DFT results

W3Si4 (I4/mmm), +2.25% shear strain between [110] and [001] / DFT-PBEsol / lowest optical phonon at the zone centre (negative if imaginary): 127.6 cm⁻¹
V-Ag compound VAg2 (#191) / PBEsol+SOC (remark: not the ground state; doubtful) / calculated band gap: 0.00 eV
Ru (elemental ruthenium) (#42) / DFT (r2SCAN) / density of states within about 0.2 eV of the Fermi level: 0.760 states/eV per atom / mean Fermi velocity: 6.035 10⁵ m/s / energy relative to the hcp structure: 116.8 meV/atom
MoVRuC (P-3m1) / DFT (r2SCAN) / volume: 12.1 Å³/atom
LiNbO3-type MgTiO3 (R3c) / PET-OMAD-S (machine-learned potential) / volume: 10.1 Å³/atom; vs experiment: MgTiO3 (R-3): volume 10.25 Å³/atom (diffraction)
Mg2Si (Fm-3m), +1% biaxial strain in the (111) plane / PBEsol+D3(BJ) (remark: doubtful: the gap is so narrow that the bands may be crossed or inverted) / calculated smallest direct gap: 1.992 eV; vs experiment: unstrained Mg2Si (Fm-3m): smallest direct gap 2.17 eV (roughly, at 77 K, by reflectivity)
cesium palladium hydride (Cs2PdH4) (#136), +3.6% axial strain in the [001] direction / B3PW91 / calculated band gap: 4.56 eV
Ca4SSe3 (#65), -3.6% (001) biaxial strain, out-of-plane dimension fixed / hybrid DFT (HSE06) / calculated smallest direct gap: 2.777 eV
lithium magnesium zinc arsenide (Li2MgZnAs2) (#115) / DFT (r2SCAN) / energy of mixing from LiMgAs and LiZnAs in the F-43m structure: 16.06 meV/atom
AlB3N4 (P-43m), +3% uniaxial strain along [111], other dimensions held / DFT (LDA) / energy relative to the unstrained cell: 12.86 meV/atom / uniaxial stress, positive in tension: 20.04 GPa
Ca2Mg2AsSe2Cl (#44) / PBE0 / calculated band gap: 3.02 eV
barium palladium antimonide (BaPd2Sb) (#166) / DFT-PBEsol / elastic Debye temperature: 201.2 K
indium gallium aluminum phosphide (In2GaAl2P5) (#160) / PET-MAD-S 1.6 (machine-learned potential) (remark: without LO-TO splitting) / top optical phonon: 453 cm-1
CdPb3Se2STe (#8) / PET-OMAD-S (machine-learned potential) / energy of formation: -0.39 eV/atom
Co-Pt-Cu-Al compound Co2Pt2CuAl (#99) / MACE-MPA-0 (machine-learned potential) (remark: without LO-TO splitting) / top optical phonon: 269 cm-1
sodium zinc arsenide (NaZnAs) (#187) / hybrid DFT (HSE06) (remark: doubtful: it includes the strain energy of another functional's geometry) / energy of formation: -0.46 eV/atom
rhodium gallium sulfide (RhGaS) (#31), +1% axial strain in the [010] direction / HISS / calculated band gap: 1.07 eV
hafnium nickel phosphide (HfNi2P2) (#164) / hybrid DFT (HSE06) (remark: doubtful: the average over energy may be far from the value at the Fermi level itself, and can even change the other way) / density of states within about 0.2 eV of the Fermi level: 0.518 states/eV per atom
α-germanium(II) sulfide, +0.8% axial strain in the [001] direction / rVV10 (remark: without LO-TO splitting) / top optical phonon: 310 cm-1
Ta-Mo-Pd compound Ta2MoPd (#123) / PET-MAD-S 1.6 (machine-learned potential) / bulk modulus: 196 GPa
SrAlSi (I41md) / OFR2 (remark: doubtful: it includes the strain energy of another functional's geometry) / energy of formation: -0.42 eV/atom
Mo2Se3Te (#187) / PET-OMAD-S+D3(BJ) (machine-learned potential) / elastic constant C44: 31.11 GPa / Poisson's ratio (Hill average): 0.238
Mo2PtAu (Cmmm) / DFT-PBEsol / bulk modulus: 272 GPa
magnesium chromium hydride (MgCrH6) (#148) / DFT-PBEsol / energy of formation: 0.20 eV/atom
Hf2Sn3S4Se6 (#156) / r²SCAN+D3(BJ) / mean electron mass: 0.55 m_e
antifluorite Li2Te (Fm-3m), -1.5% biaxial strain in the (001) plane, other dimensions held / DFT (r2SCAN) / energy relative to the unstrained cell: 2.152 meV/atom / mean in-plane stress, positive in tension: -1.029 GPa
barium lithium silver phosphide (Ba4Li3AgP4) (#44) / DFT (r2SCAN) / volume: 25.8 Å³/atom
Zr-Au-In compound Zr4AuIn3 (#123) / hybrid DFT (HSE06) / density of states within about 0.2 eV of the Fermi level: 0.497 states/eV per atom
TiPd7 (Fm-3m) / WC / density of states within about 0.2 eV of the Fermi level: 1.122 states/eV per atom
PbZrO3 (R-3) / DFT-PBEsol / energy of formation: -2.49 eV/atom
ZnCd3STe3 (R3m) / TM / calculated smallest direct gap: 0.496 eV
epsilon-Bi2O3 (Pccn), +3% biaxial strain in the (100) plane / DD-r²SCANH / calculated smallest direct gap: 4.047 eV; vs experiment: unstrained Bi2O3 (β, tetragonal, P-421c): band gap 2.58 eV